Computed values

According to r²SCAN, tetragonal BaAg2Sn2 intermetallic in I4/mmm has a mean atomic volume of 27.0 Å3/atom. As measured, BaAg2Sn2 (I4/mmm) has a volume of 26.26 Å³/atom (diffraction).
At the r²SCAN level, tetragonal strontium copper germanide SrCu2Ge2 in I4/mmm shows a mean atomic volume of 18.4 Å3/atom.